Calculated properties

* Rh4InAl3 (space group P4/mmm): GGA-PBEsol volume 14.0 Å³ per atom
* Pt5NiGeSi2 (space group I-4m2): GGA-PBEsol volume 15.2 Å³ per atom
* HgTe (space group #136): PET-OMat-S (machine-learned potential) volume 39.1 Å³ per atom [experimental value: HgTe (F-43m): volume 33.85 Å³/atom (diffraction)]
* KAuSe2 (space group P4/mbm): LAK volume 28.6 Å³ per atom [experimental value: volume 27.16 Å³/atom (diffraction)]
* BiNiAu₅ (space group #123): HISS volume 19.2 Å³ per atom
* Cu3SbTe4 (space group I-42m), +1% biaxial strain in the (001) plane: GGA-PBEsol volume 27.3 Å³ per atom
* CdZnSr₄Si₄O₂S₁₂ (space group #81), +2% uniaxial strain along [100]: r²SCAN+D3(BJ)-ATM volume 22.8 Å³ per atom
* Heusler Co₂MnSi (space group #225): LDA volume 10.4 Å³ per atom [experimental value: volume 11.09 Å³/atom (diffraction)]
* Bi₃CuAg₂ (space group #156): r²SCAN volume 24.4 Å³ per atom
* Ti₂ZrHfO₈ (space group #8), -0.8% biaxial strain in the (001) plane: r²SCAN volume 12.7 Å³ per atom
* ULi₃O₄ (space group #139): GGA-PBEsol volume 10.3 Å³ per atom
* CsB₃S₅ (space group #1): HSE volume 24.2 Å³ per atom